DFT results

Calculations on a (010) slab of monoclinic ordered GaAs$_{0.8}$Sb$_{0.2}$ (space group Cm) (4.1 Å film) with HSE06@PBE yield a theoretical band gap of 2.0 eV.

With GGA-PBE, we obtain for a (111) slab of L12 Pd$_{3}$Fe (8.8 Å film) a maximum local spin moment of 3.396 μB.

With HSE06@PBE, we obtain for an isolated sheet of monoclinic Bi1 Sb3 Se1 Te5 (space group Cm) (1 layer) an IP of 5.1 eV.

Experiment gives TiO2 (I41/amd) an optical gap of 3.2 eV (the edge, not the first allowed direct transition, at room temperature, by optical absorption). Calculations on anatase titanium dioxide (space group I4$_{1}$/amd) with PBE+U yield a theoretical band gap of 2.7 eV.